Simulation summary

[MACE-MPA-0 (machine-learned potential)] Cs3CuAu2Zr3N6 (C222): volume = 21.7 A^3/atom
[MACE-MPA-0 (machine-learned potential)] BiZn (Pbca, No. 61): volume = 27.9 A^3/atom; vs expt.: BiZn (P63mc): volume 33.44 Å³/atom (diffraction)
[GGA-PBE] O₈V₃W (Pmmm, No. 47): volume = 10.5 A^3/atom
[GGA-PBEsol] ordered Cd₀.₂Hg₀.₈S₀.₈Te₀.₁Se₀.₁ (Pm, No. 6): volume = 26.5 A^3/atom
[r²SCAN] CuInO₂ (P3m1, No. 156): volume = 13.8 A^3/atom; vs expt.: CuInO2 (R-3m): volume 13.60 Å³/atom (diffraction)
[SevenNet-l3i5 (machine-learned potential)] NiSi₂Zr (Pmn2₁, No. 31): volume = 14.6 A^3/atom
[r²SCAN] ordered In₀.₂₅Ga₀.₇₅Sb (P4̄3m, No. 215): volume = 30.4 A^3/atom
[GGA-PBEsol] Al₅Cu₃Ni₂ (Cm, No. 8): volume = 13.1 A^3/atom
[LAK] rock-salt NSc (Fm3̄m, No. 225): volume = 11.7 A^3/atom; vs expt.: volume 11.46 Å³/atom (diffraction)
[GGA-PBEsol] AsIn₃Sb₂ (P3m1, No. 156): volume = 32.5 A^3/atom
[r²SCAN] ordered ZnGeAs₁.₅P₀.₅ (C2, No. 5): volume = 21.8 A^3/atom
[BLYP] Cu6In3Al2GaO12 (P-31m): volume = 13.1 A^3/atom
[SCC-DFTB (tight binding)] Ag (R3̄m, No. 166): volume = 19.3 A^3/atom; vs expt.: Ag (Fm-3m): volume 17.06 Å³/atom (diffraction)
[r²SCAN+D3(BJ)] 3R-MoSe2 (R3m): volume = 20.5 A^3/atom
[GGA-PBE] BaNi2As2 (C2/m): volume = 20.7 A^3/atom
[MACE-MPA-0 (machine-learned potential)] ZrTiC2 (Pmmn): volume = 11.8 A^3/atom